DFT results

SCAN predicts that HgPbSSe (R3m) has a calculated lowest direct band-gap energy E_dir of 0.959 eV.
Experiment gives Si3N4 (γ, spinel, Fd-3m) at ambient pressure a band gap of 5.05 eV (direct). GFN1-xTB (tight binding) predicts that β-Si3N4 (at p = 4 GPa) has a calculated lowest direct band-gap energy E_dir of 5.332 eV.
LDA gives CaPbTi2O6 (P4mm) (+2.4% strain applied along the [110] axis) a calculated lowest direct band-gap energy E_dir of 2.536 eV.
HSE06@PBE predicts that alpha-NaS (P-62m) has a calculated lowest direct band-gap energy E_dir of 2.864 eV.
HSE06@PBE predicts that ordered SnSe1.25S0.75 (Cm) has a calculated lowest direct band-gap energy E_dir of 1.496 eV.
GW (G0W0 from PBE) gives ScF3 (Fm-3m) a calculated lowest direct band-gap energy E_dir of 6.588 eV.
GW (G0W0 from PBE) predicts that δ-HAlO2 (Pmn21) (at p = 2.5 GPa) has a calculated lowest direct band-gap energy E_dir of 8.558 eV.
As measured, unstrained PbS0.5Se0.5 (alloy, Fm-3m) has a band gap of 0.33 eV (300 K). PW91 gives ordered PbS0.5Se0.5 (R-3m) (-0.75% (0001) biaxial strain) a calculated lowest direct band-gap energy E_dir of 0.437 eV.
r2SCAN gives La2TaAsO8 (Cm) (-3% (001) biaxial strain) a calculated lowest direct band-gap energy E_dir of 3.558 eV.
PBE gives ordered Ge0.25Si0.75O2 (Fmm2) (at p = 12 GPa) a calculated lowest direct band-gap energy E_dir of 5.072 eV.
Experiment gives unstrained Bi2Te2S (R-3m) a band gap of 0.22 eV (polycrystal, from the Seebeck coefficient against temperature). HSE06 gives Bi2Te2S (R-3m) (+1.2% (0001) biaxial strain) a calculated lowest direct band-gap energy E_dir of 0.351 eV.
HSE06@PBE predicts that Na2TaNbO6 (P4/mmm) (at p = 12 GPa) has a calculated lowest direct band-gap energy E_dir of 4.048 eV.
HSE06@PBE gives K2TaNbO6 (Pmm2) a calculated lowest direct band-gap energy E_dir of 3.977 eV.
Experimentally, unstrained Nb2O5 (orthorhombic, Pbam) has a band gap of 3.5 eV. LDA gives R-Nb2O5 (-1% (001) biaxial strain) a calculated lowest direct band-gap energy E_dir of 2.750 eV.
PBEsol predicts that PbTiO2S (P4/mmm) (remark: doubtful: the gap is so narrow that the bands may be crossed or inverted) has a calculated lowest direct band-gap energy E_dir of 0.083 eV.
HSEsol gives a sheet of Sc2Se2Te (+3.6% biaxial strain in its plane) a calculated lowest direct band-gap energy E_dir of 2.422 eV.